{"formula": "NbKSe3", "sg": "R3m", "xc": "MACE-MPA-0+D3(BJ) (machine-learned potential)", "lowest ω_opt(Γ) (< 0 if imaginary) [cm⁻¹]": 33.60}
{"formula": "tetragonal HfO2", "measured": "HfO2 (phase not stated): smallest direct gap = 5.9 eV", "xc": "PBEsol", "calculated direct band gap [eV]": 4.676}
{"formula": "SnSi3C2Ge2", "sg": "P3m1", "xc": "rVV10", "formation enthalpy [eV atom⁻¹]": 0.21}
{"formula": "SiO2", "sg": "P6222", "case": "-3% uniaxial deformation along [1-100]", "measured": "SiO2 (amorphous): electron mass = 0.5 m_e (film, tunnelling effective mass, thermally grown thin oxide, Fowler-Nordheim tunnelling)", "xc": "PBEsol", "electron effective mass m* [m₀]": 0.52}
{"formula": "L12 Cu3Au", "measured": "bulk modulus = 152 GPa", "xc": "PBE", "bulk elastic modulus [GPa]": 141}
{"formula": "CrAgO2", "sg": "C2/m", "case": "ε_biax = +0.75% in the (010) plane", "xc": "SevenNet-l3i5 (machine-learned potential)", "remark": "doubtful", "strain energy per atom [meV/atom]": 1.134, "⟨σ_∥⟩ (tension positive) [GPa]": 1.917}
{"formula": "MnBaO3", "sg": "P63mc", "case": "(0001) in-plane biaxial strain of +1.5%, no out-of-plane cell relaxation", "measured": "unstrained MnBaO3 (hexagonal, P63/mmc): ordered moment = 3 μB (for Mn, 1.8 K)", "xc": "WC", "largest local magnetic moment (spin contribution) [μ_B]": 2.704}
{"formula": "SnSi2O6", "sg": "C2", "xc": "PET-OMat-S (machine-learned potential)", "volume [Å³/atom]": 14.9}
{"formula": "θ-TaN", "sg": "P-6m2", "measured": "bulk modulus = 351 GPa (powder, in situ high-pressure X-ray diffraction)", "xc": "PBEsol", "bulk elastic modulus [GPa]": 365}
{"formula": "Cu", "sg": "Fm-3m", "measured": "shear modulus = 46.4 GPa (polycrystal, 293 K, annealed electrolytic copper), Young's modulus = 124 GPa (bulk), C11 = 170 GPa (single crystal, 300 K, ultrasonic pulse-echo), C12 = 122.1 GPa (single crystal, 298 K)", "xc": "PBEsol", "near-Fermi-level density of states (DOS, window half-width ≈ 0.2 eV) [states/eV per atom]": 0.310, "mean carrier speed at the Fermi energy [10⁵ m/s]": 10.69, "modulus of rigidity (Hill average) [GPa]": 57.15, "aggregate Young's modulus Y (VRH) [GPa]": 153.4, "elastic stiffness coefficient c11 [GPa]": 201.4, "elastic stiffness coefficient c12 [GPa]": 142.9}
{"formula": "AuCu3-type Sn3Th", "case": "ε_biax = -1% in the (001) plane", "xc": "r²SCAN", "near-Fermi-level density of states (DOS, window half-width ≈ 0.2 eV) [states/eV per atom]": 0.679, "strain energy per atom [meV/atom]": 1.097, "⟨σ_∥⟩ (tension positive) [GPa]": -0.625}
{"formula": "BiSbS3", "case": "sheet", "xc": "PBEsol", "VBM depth below vacuum [eV]": 5.92}
{"formula": "MnFeNi2", "sg": "Imm2", "case": "+1% biaxial strain in the (100) plane", "xc": "PBEsol", "net spin moment [μB per atom]": 0.00}
{"formula": "NiSi2", "sg": "Fm-3m", "xc": "optB86b-vdW", "bulk elastic modulus [GPa]": 146}
{"formula": "Ruddlesden–Popper V3Sr4O10", "xc": "PBE", "volume [Å³/atom]": 12.3}
{"formula": "Sn3CuAu2", "sg": "Cm", "xc": "PBEsol", "volume [Å³/atom]": 21.1}